formula  space group  system  expt.  theory  remark  result
BaCu2O4  I4_1/a  -  -  HSE06  -  calculated min. direct gap 2.264 eV
neodymium sesquioxide  C2/m  -  Nd2O3 (trigonal A-type, P-3m1): ordered moment 1.87 μB (ceramic, for Nd, 0.28 K, neutron powder diffraction)  mBEEF  -  largest local spin magnetic moment μ_spin 2.717 μB
Ca2CuGa  Fm-3m  -  -  WC  -  D(E) averaged from about 0.2 eV below to about 0.2 eV above EF 0.629 states/eV per atom; mean Fermi velocity ⟨vF⟩ 5.982 10⁵ m/s; arithmetic mean of the Voigt and Reuss shear moduli 24.76 GPa; VRH Young's modulus 62.76 GPa; elastic stiffness c11 62.04 GPa; elastic stiffness c12 36.38 GPa
Sn2Ge3C  P3m1  under biaxial strain of -1.2% in the (10-10) plane  -  MACE-MPA-0 (machine-learned potential)  -  atomic volume 22.4 A^3/atom
Yb2AgRu3Si4  C222  -  -  TPSS  doubtful: it includes the strain energy of another functional's geometry  mixing energy relative to YbRu2Si2 and YbAg2Si2 in the I4/mmm structure 23.00 meV/atom
Mn2CoGe  F-43m  +4.5% shear strain between [110] and [001]  -  PBEsol  doubtful  minimum optical phonon frequency ω_min at the Γ point (imaginary modes negative) 204.8 cm-1
Mg4TaVAs6  Cm  -  -  r2SCAN  -  hole effective mass (harmonic mean over directions) 0.591 m_e
manganese aluminum  Pm-3m  under biaxial strain of +2% in the (111) plane, other dimensions fixed  -  HSE06  without LO-TO splitting  highest Γ-point phonon frequency 284 cm-1
BeHgZnS3  Imm2  under biaxial strain of -0.75% in the (100) plane  -  r2SCAN  -  lattice parameter along the a axis 3.761 Å; length of lattice vector b 3.720 Å; unit-cell edge length c 16.64 Å; calculated density 5.296 g/cc; average nearest-neighbour interatomic distance 2.272 Å; shortest Hg–X distance (X in the first shell) 2.529 Å
CoPt2Sn  P4/mmm  on the lattice of RhPt2Sn  -  PBEsol+SOC  -  D(E) averaged from about 0.2 eV below to about 0.2 eV above EF 0.792 states/eV per atom; largest local spin magnetic moment μ_spin 1.091 μB; maximum absolute site-resolved orbital moment m_orb 0.096 μB
NiGe  P6/mmm  -  -  r2SCAN  -  calculated density 7.840 g/cc; average nearest-neighbour interatomic distance 2.436 Å; lattice parameter along the a axis 4.958 Å; unit-cell edge length c 3.920 Å; minimum nearest-neighbour distance for Ni 2.427 Å
ScTiNO2  I2_12_12_1  -  -  r2SCAN  without LO-TO splitting  highest Γ-point phonon frequency 878 cm-1
ordered Mg0.4Hg0.6Se0.6Te0.4  R3m  under biaxial strain of +3% in the (0001) plane  -  PBEsol  -  atomic volume 31.1 A^3/atom
Ta2Se3  P2_1/m  -  -  r2SCAN-L  -  D(E) averaged from about 0.2 eV below to about 0.2 eV above EF 0.421 states/eV per atom
Rb2HgF5  P4/mmm  -  -  r2SCAN+SOC  -  atomic volume 20.8 A^3/atom
magnesium selenate  I-4  under biaxial strain of +1.5% in the (001) plane, other dimensions fixed  -  PBEsol  -  ε(0) 3.7